First-principles data

Task: estimate the Boltzmann equation in PET-OMat, on a structure that the potential relaxed and DFT didn't result for Na2PbNiO4 in I-42d (temperature: 300).
Answer: isotropic average of the lattice thermal conductivity κ_l at room temperature from MLP-based BTE calculations 3.53 W/(m·K), lattice thermal conductivity along the most conductive direction at room temperature from the Boltzmann transport equation with a machine-learned potential 3.56 W/(m·K), smallest eigenvalue of κ_lat (ML potential, phonon BTE, T = 300 K) 3.46 W/(m·K), lattice thermal conductivity anisotropy ratio κ_max/κ_min at room temperature (BTE, machine-learned potential) 1.03, directionally averaged lattice thermal conductivity κ_L of the isotopically pure crystal at room temperature from the phonon BTE with an ML potential 3.53 W/(m·K) and MLIP-BTE average phonon linewidth normalized by frequency at room temperature 2.72 %

Task: estimate the Boltzmann equation in PET-MAD, on a structure that the potential relaxed and DFT didn't result for MgZnS2 in P-4m2 (temperature: 300, grain: 20).
Answer: isotropic average of the lattice thermal conductivity κ_l at room temperature from MLP-based BTE calculations 20.80 W/(m·K), lattice thermal conductivity along the most conductive direction at room temperature from the Boltzmann transport equation with a machine-learned potential 22.58 W/(m·K), smallest eigenvalue of κ_lat (ML potential, phonon BTE, T = 300 K) 17.25 W/(m·K), lattice thermal conductivity anisotropy ratio κ_max/κ_min at room temperature (BTE, machine-learned potential) 1.31, directionally averaged lattice thermal conductivity κ_L of the isotopically pure crystal at room temperature from the phonon BTE with an ML potential 22.05 W/(m·K) and MLIP-BTE average phonon linewidth normalized by frequency at room temperature 0.83 %

Task: estimate the Boltzmann equation in PET-MAD, on a structure that the potential relaxed and DFT didn't result for PbLuCuS3 in Pnma (temperature: 300).
Answer: isotropic average of the lattice thermal conductivity κ_l at room temperature from MLP-based BTE calculations 0.65 W/(m·K), lattice thermal conductivity along the most conductive direction at room temperature from the Boltzmann transport equation with a machine-learned potential 1.03 W/(m·K), smallest eigenvalue of κ_lat (ML potential, phonon BTE, T = 300 K) 0.35 W/(m·K), lattice thermal conductivity anisotropy ratio κ_max/κ_min at room temperature (BTE, machine-learned potential) 2.96, directionally averaged lattice thermal conductivity κ_L of the isotopically pure crystal at room temperature from the phonon BTE with an ML potential 0.65 W/(m·K) and MLIP-BTE average phonon linewidth normalized by frequency at room temperature 6.54 %

Q: What does Boltzmann equation in PET-MAD, on a structure that the potential relaxed and DFT didn't give for Ga2Al4O9 in C2/m (temperature: 300)?
A: The isotropic average of the lattice thermal conductivity κ_l at room temperature from MLP-based BTE calculations is 14.96 W/(m·K), the directionally averaged lattice thermal conductivity κ_L of the isotopically pure crystal at room temperature from the phonon BTE with an ML potential is 15.06 W/(m·K), the MLIP-BTE average phonon linewidth normalized by frequency at room temperature is 1.15 %, the relative coherence contribution to the lattice thermal conductivity at room temperature (BTE, machine-learned potential) is 5.07 %, the 4ph share of the total scattering rate of heat-carrying phonons at room temperature (phonon BTE with an ML potential) is 3.9 % and the phonon mean free path at which the normalized cumulative κ_L reaches 0.5 (BTE with an MLFF, T = 300 K) is 57.5 nm.

Q: What does Boltzmann equation in PET-MAD, on a structure that the potential relaxed and DFT didn't give for InGa4N5 in I-4 (temperature: 300)?
A: The isotropic average of the lattice thermal conductivity κ_l at room temperature from MLP-based BTE calculations is 74.58 W/(m·K), the lattice thermal conductivity along the most conductive direction at room temperature from the Boltzmann transport equation with a machine-learned potential is 75.53 W/(m·K), the smallest eigenvalue of κ_lat (ML potential, phonon BTE, T = 300 K) is 72.68 W/(m·K), the lattice thermal conductivity anisotropy ratio κ_max/κ_min at room temperature (BTE, machine-learned potential) is 1.04, the directionally averaged lattice thermal conductivity κ_L of the isotopically pure crystal at room temperature from the phonon BTE with an ML potential is 82.30 W/(m·K) and the MLIP-BTE average phonon linewidth normalized by frequency at room temperature is 0.20 %.
When InGa4N5 (alloy, P63mc) is measured, the thermal conductivity is 4.7 W/(m K) (film, doped, 125 nm, along c, 295 K, time-domain thermoreflectance).

Q: What does Boltzmann equation in PET-OMat, on a structure that the potential relaxed and DFT didn't give for KCaCrO4F in P21/c (temperature: 300)?
A: The isotropic average of the lattice thermal conductivity κ_l at room temperature from MLP-based BTE calculations is 0.77 W/(m·K), the lattice thermal conductivity along the most conductive direction at room temperature from the Boltzmann transport equation with a machine-learned potential is 0.93 W/(m·K), the smallest eigenvalue of κ_lat (ML potential, phonon BTE, T = 300 K) is 0.59 W/(m·K), the lattice thermal conductivity anisotropy ratio κ_max/κ_min at room temperature (BTE, machine-learned potential) is 1.57, the directionally averaged lattice thermal conductivity κ_L of the isotopically pure crystal at room temperature from the phonon BTE with an ML potential is 0.77 W/(m·K) and the MLIP-BTE average phonon linewidth normalized by frequency at room temperature is 7.95 %.

Task: estimate the Boltzmann equation in PET-MAD, on a structure that the potential relaxed and DFT didn't result for NaTaSe2 in P63/mmc (temperature: 300).
Answer: isotropic average of the lattice thermal conductivity κ_l at room temperature from MLP-based BTE calculations 8.16 W/(m·K), lattice thermal conductivity along the most conductive direction at room temperature from the Boltzmann transport equation with a machine-learned potential 10.80 W/(m·K), smallest eigenvalue of κ_lat (ML potential, phonon BTE, T = 300 K) 2.88 W/(m·K), lattice thermal conductivity anisotropy ratio κ_max/κ_min at room temperature (BTE, machine-learned potential) 3.75, directionally averaged lattice thermal conductivity κ_L of the isotopically pure crystal at room temperature from the phonon BTE with an ML potential 8.32 W/(m·K) and MLIP-BTE average phonon linewidth normalized by frequency at room temperature 0.92 %